* orthorhombic Sc2NiAs (Amm2, #38), (111) surface, spin polarisation off: r²SCAN+rVV10 surface energy per unit area 1.40 J/m²
* cubic Tl3O4 (Fd-3m, #227): r²SCAN, with independent particles Im(ñ) of the film at 365 nm 0.52, film n at 365 nm 1.94
* rhombohedral Fe15GaGe4 (R-3m, #166), double counting: fixed, bands: r2scan, kelvin: 600: r²SCAN+DMFT at 600 K with a fixed double counting relative change in ρ at one-tenth of the assumed scattering rate 4 %, S²σ (paramagnetic, DMFT, T = 600 K) 1.1 μW/(cm K²), paramagnetic DMFT electronic thermal conductivity at 600 K 8.5 W/(m·K)
* Mg3Ni2Zn (Fd-3m): r2SCAN ΔE_f -0.19 eV per atom
* orthorhombic Ca14CuCdO16 (Pmmm, #47): r²SCAN+U magnetic moment per atom 0.00 μ_B/atom
* orthorhombic Sc2Zn3Ga3 (Pmmm, #47): r2SCAN intrinsic coherence length ξ_0 from r²SCAN 5878 nm, clean-limit London penetration depth (r2SCAN) 41 nm, λ⟨ω²⟩ 125.6 meV², logarithmic average phonon frequency ω_log in r2SCAN 15.7 meV
* Ca2SnO4 (Pbam): Meep, on r²SCAN with the gap of HSE06 efficiency of one zone of a flat lens at a wavelength of 633 nm 19.9 %
* tetragonal Ba2CuGe2O7 (P-421m, #113): r²SCAN+U (remark: with a line 90% as strong at 697 cm⁻¹) wavenumber of the most intense infrared absorption band 308 cm⁻¹
* hexagonal TaS2 (P-6m2, #187): r²SCAN+rVV10 V/N 19.6 Å³ per atom; vs measured: TaS2 (Fmm2): volume = 35.06 Å³/atom (diffraction)
* tetragonal Hg4BeIn2Te8 (I-4m2, #119): perturbation theory (r²SCAN) high-frequency dielectric constant used as input to AMSET 10.5
* Sr4GaSn3 (Pmm2): r²SCAN+rVV10 V/N 33.5 Å³ per atom
* La6N5 (C2/m), (20-1) surface: r2SCAN surface energy per unit area 0.82 J/m²
* monoclinic Bi2MnSe4 (C2/m, #12): r2SCAN site magnetic moment (max.) 4.40 Bohr magnetons, net magnetization 0.00 T, min(E_non-FM) − E_FM -12 meV per magnetic atom; vs measured: ordered moment = 3.45 μB (single crystal, for Mn, 4.2 K, single-crystal neutron diffraction)
* monoclinic In2Sn5Bi2 (C2/m, #12): r²SCAN+rVV10 ΔE_f 0.14 eV per atom
* half-Heusler TiNiSb: r²SCAN+rVV10 crystal density 7.42 g/cm3, signed distance to the hull of all other phases (positive above) 47 meV per atom, energy of cohesion 4.77 eV per atom, DOS(E_F) 0.74 per eV per atom
* orthorhombic BaIn2Sb4 (Pnma, #62): r²SCANh energy gap at the r²SCANh level 0.72 eV; vs measured: band gap = 0.1 eV (approximate)